{"compound": "Cu3 Nb7 O19", "space_group": "P6_3/m, #176", "method": "r²SCAN+U", "volume [Å³/atom]": 11.8}
{"compound": "Sr2MnGe3(PO4)6", "space_group": "P-1", "method": "r²SCANh", "volume [Å³/atom]": 12.0}
{"compound": "K1 Mo7 S18 Ti2", "space_group": "P-6m2, #187", "method": "r2SCAN", "volume [Å³/atom]": 24.6}
{"compound": "Al2 Be1 Ga1 Ge1 N5", "space_group": "Cmc2_1, #36", "method": "r2SCAN", "volume [Å³/atom]": 10.1}
{"compound": "RbKNaInCl6", "space_group": "P21", "method": "HSEsol", "volume [Å³/atom]": 28.9}
{"compound": "Rb2SiO3 (rubidium metasilicate)", "space_group": "Cmce, #64", "method": "r2SCAN", "volume [Å³/atom]": 17.8, "measured": "Rb2SiO3 (P21/c): volume 19.01 Å³/atom (diffraction)"}
{"compound": "Ag1 In6 Li2 Se12 Tl3", "space_group": "I-4, #82", "method": "r²SCAN+rVV10", "volume [Å³/atom]": 28.2}
{"compound": "TlOsO4", "space_group": "I41/a", "method": "r2SCAN", "volume [Å³/atom]": 18.1}